Experiment gives ScAlO3 (Pnma) a volume of 9.30 Å³/atom (293 K, diffraction).
Task: estimate the PET-MAD-S 1.6+D3(BJ) (machine-learned potential) result for scandium aluminate (ScAlO<sub>3</sub>) (R3, no. 146).
Answer: volume 9.9 Å³ per atom

Task: estimate the rev-vdW-DF2 result for Ge<sub>2</sub>BiAsTe<sub>5</sub> (P3m1, no. 156).
Answer: volume 29.3 Å³ per atom

In the lab, ZrSi (Cmcm) shows a volume of 17.49 Å³/atom (diffraction).
Task: estimate the PW91 result for ZrSi (Pm-3m).
Answer: volume 18.2 Å³ per atom

Task: estimate the PBE result for HfPtSi2 (Pmma).
Answer: volume 16.5 Å³ per atom

Measurements on CuZn (Pm-3m) find a volume of 12.77 Å³/atom (diffraction).
Task: estimate the PET-OMAD-S (machine-learned potential) result for CuZn (P4/mmm, no. 123).
Answer: volume 12.3 Å³ per atom

Task: estimate the PBE result for WRuIr<sub>2</sub>O<sub>8</sub> (Pmmm, no. 47).
Answer: volume 11.1 Å³ per atom

In experiments on unstrained PbTiO3 (P4mm), the volume is 12.68 Å³/atom (298 K, diffraction).
Q: What does LDA give for tetragonal perovskite PTO (+0.8% uniaxial deformation along [110])?
A: The volume is 12.0 Å³ per atom.

Task: estimate the PBE result for B<sub>2</sub>HfO<sub>5</sub> (P2<sub>1</sub>/c, no. 14).
Answer: volume 8.7 Å³ per atom

Q: What does PET-MAD-S 1.6 (machine-learned potential) give for hafnium titanate (HfTiO<sub>4</sub>) (Pmmn, no. 59)?
A: The volume is 10.5 Å³ per atom.

Q: What does PW91 give for GeCSe<sub>4</sub> (Cc, no. 9)?
A: The volume is 27.8 Å³ per atom.

Q: What does PBE+D3(BJ) give for RbLiO<sub>8</sub>Br<sub>2</sub> (R3m, no. 160)?
A: The volume is 22.6 Å³ per atom.

Task: estimate the MACE-MPA-0 (machine-learned potential) result for SnGe<sub>2</sub>Se<sub>3</sub> (P-3m1, no. 164).
Answer: volume 24.2 Å³ per atom

Task: estimate the PET-OMat-S (machine-learned potential) result for Ba2FeCoO6 (Fm-3m).
Answer: volume 12.8 Å³ per atom

Q: What does PBE give for In<sub>3</sub>GaP<sub>3</sub>As (R3m, no. 160) ((0001) biaxial strain, ε = +2%)?
A: The volume is 26.8 Å³ per atom.

Task: estimate the PBEsol result for Al2PAs (R3m).
Answer: volume 22.1 Å³ per atom

As measured, unstrained KNbO3 (P4mm) has a volume of 12.98 Å³/atom (diffraction).
Q: What does PBE give for cubic perovskite potassium niobium oxide ((001) biaxial strain, ε = +1%)?
A: The volume is 13.3 Å³ per atom.

Q: What does MACE-MPA-0 (machine-learned potential) give for Ta<sub>3</sub>Ti<sub>2</sub>C<sub>5</sub> (C2/m, no. 12) (+1.5% uniaxial deformation along [010])?
A: The volume is 10.9 Å³ per atom.

Task: estimate the PET-OMat-S+D3(BJ) (machine-learned potential) result for TaNb<sub>2</sub>VO<sub>10</sub> (Pm, no. 6) (-1.2% uniaxial deformation along [010]).
Answer: volume 13.8 Å³ per atom

Q: What does PBE give for TiSi<sub>4</sub>C<sub>5</sub> (R3m, no. 160)?
A: The volume is 11.0 Å³ per atom.

Task: estimate the PBEsol result for cobalt digermanide (CoGe<sub>2</sub>) (Cmce, no. 64) (-0.5% uniaxial deformation along [010]).
Answer: volume 14.0 Å³ per atom

Task: estimate the PBE result for TiSnPt<sub>2</sub>S<sub>8</sub> (C2/m, no. 12).
Answer: volume 21.6 Å³ per atom

Q: What does PBEsol give for Ag<sub>2</sub>BiSb (P-6m2, no. 187)?
A: The volume is 23.9 Å³ per atom.

Q: What does PET-OMat-S (machine-learned potential) give for AlVC<sub>2</sub> (P3m1, no. 156) (+1% uniaxial deformation along [0001])?
A: The volume is 10.8 Å³ per atom.

Task: estimate the PBE result for GeTiO<sub>3</sub> (P4mm, no. 99).
Answer: volume 13.3 Å³ per atom